How well do first-principles methods describe C7H8N2O2 (Cc)?

Volume. In the lab it is 9.56 Å³/atom (150 K, diffraction). Calculations give 8.71 Å³/atom with r2SCAN+rVV10, 9.124 Å³/atom with HSE06+D3, 8.866 Å³/atom with rVV10 and 8.824 Å³/atom with r2SCAN+D3(BJ).

Band gap. Experiment gives 2.49 eV (optical gap, powder, diffuse reflectance). Calculations give 2.25 eV with AK13, 2.76 eV with HSE06+D3, 2.04 eV with r2SCAN+rVV10, 2.06 eV with r2SCAN+D3(BJ), 2.71 eV with hybrid DFT (HSE06), 2.73 eV with HSEsol, 1.72 eV with rVV10 and 1.94 eV with PBEsol+D3(BJ).